Simulation summary

1. B2 CoAl (space group Pm-3m): DFT (PBEsol) B$_{0}$ 194 GPa [lab value: bulk modulus 162 GPa (CsCl type)]
2. ScGaN$_{2}$ (scandium gallium nitride) (space group P3m1), on the lattice of ScInN2: PET-OMAD-S (machine-learned potential) B$_{0}$ 80 GPa
3. B3 ZnO, +1% biaxial strain in the (111) plane: DFT (PBEsol) B$_{0}$ 140 GPa [lab value: unstrained ZnO (P63mc): bulk modulus 144.7 GPa (optical interferometry)]
4. CsAu (space group Pm-3m), +1.2% biaxial strain in the (110) plane: DFT (PBEsol) B$_{0}$ 14 GPa
5. Sr$_{4}$H$_{4}$BrCl$_{3}$ (space group I4mm): PET-OMAD-S (machine-learned potential) B$_{0}$ 40 GPa
6. TaTiAl2 (space group P4/mmm), 1 + 1 superlattice: DFT (PBEsol) B$_{0}$ 142 GPa
7. Al$_{4}$Sb$_{3}$As (space group P-43m): DFT-LDA B$_{0}$ 60 GPa
8. VTaNbC$_{3}$ (vanadium tantalum niobium carbide) (space group I4mm): DFT (PBEsol) B$_{0}$ 319 GPa
9. NaCl-type LaP: PET-OMAD-S (machine-learned potential) B$_{0}$ 68 GPa [lab value: bulk modulus 67 GPa]
10. L10 PdZn (space group P4/mmm): DFT (PBEsol) B$_{0}$ 168 GPa
11. B2 TiRu (space group Pm-3m), at 9 GPa: DFT (PBEsol) B$_{0}$ 272 GPa
12. zincblende CdTe (space group F-43m), at 1 GPa: DFT (PBEsol) B$_{0}$ 46 GPa [lab value: CdTe (cubic ZnS type, F-43m) at ambient pressure: bulk modulus 42 GPa (mean cation polyhedral modulus, equals crystal's by symmetry)]
13. CuRh$_{3}$ intermetallic (space group Pm-3m): DFT (PBEsol) B$_{0}$ 255 GPa
14. chalcopyrite CuAlSe$_{2}$ (space group I-42d): DFT (PBEsol) B$_{0}$ 73 GPa [lab value: bulk modulus 84 GPa (chalcopyrite)]
15. fluorite-type CoSi$_{2}$ (space group Fm-3m): DFT (PBEsol) B$_{0}$ 195 GPa [lab value: CoSi2 (Fm-3m): bulk modulus 158 GPa (298 K, 660 Å film on Si(100), from fitted C11 and C12, Brillouin scattering)]
16. wurtzite BP: DFT (PBEsol) B$_{0}$ 170 GPa [lab value: BP (zinc blende, F-43m): bulk modulus 173 GPa (elastic measurements)]
17. Sn$_{2}$GeSi (space group P-4m2), +3.6% biaxial strain in the (001) plane: DFT (PBEsol) B$_{0}$ 47 GPa
18. InAlSb$_{2}$ (indium aluminum antimonide) (space group R3m): DFT (PBEsol) B$_{0}$ 48 GPa
19. B1 NaF: DFT (PBE) B$_{0}$ 45 GPa [lab value: bulk modulus 48 GPa (rocksalt, adiabatic)]
20. L12 Ni$_{3}$Ge (space group Pm-3m): DFT (PBEsol) B$_{0}$ 217 GPa
21. NiCuRu intermetallic (space group P3m1): DFT (r2SCAN) B$_{0}$ 227 GPa
22. CuPt-ordered InGaP$_{2}$ (space group R3m): DFT (PBEsol) B$_{0}$ 73 GPa
23. LiAg3Br4 (space group Pm-3m): DFT (PBEsol) B$_{0}$ 47 GPa
24. AuCuSn2 (space group P-3m1): MACE-MPA-0 (machine-learned potential) B$_{0}$ 73 GPa
25. NiAs-type PtSn, at 6 GPa: DFT (PBEsol) B$_{0}$ 178 GPa
26. Mo (space group Im-3m), at 7.5 GPa: DFT (PBE) B$_{0}$ 292 GPa [lab value: Mo (Im-3m): bulk modulus 267 GPa (isothermal, pressure derivative fixed from ultrasonics, diamond anvil cell XRD)]
27. hexagonal NiS: DFT (PBEsol) B$_{0}$ 160 GPa [lab value: bulk modulus 156 GPa (NiAs type, isothermal, powder XRD)]
28. brucite-type H$_{2}$CdO$_{2}$, -2.4% biaxial strain in the (0001) plane: PBE+D3(BJ) B$_{0}$ 53 GPa [lab value: unstrained H2CdO2 (P-3m1): bulk modulus 37.6 GPa (powder, 300 K, X-ray diffraction in a diamond anvil cell)]
29. ZrTaN$_{2}$ (zirconium tantalum nitride) (space group P-6m2): PET-OMat-S (machine-learned potential) B$_{0}$ 293 GPa
30. Ti$_{3}$SiRu$_{4}$ (space group Im-3m): DFT (PBEsol) B$_{0}$ 249 GPa
31. AlB2-type VB$_{2}$ (space group P6/mmm): DFT (PBEsol) B$_{0}$ 300 GPa [lab value: bulk modulus 262 GPa (high-pressure X-ray diffraction)]
32. TiAgAl2 (space group P-6m2): PET-OMat-S (machine-learned potential) B$_{0}$ 108 GPa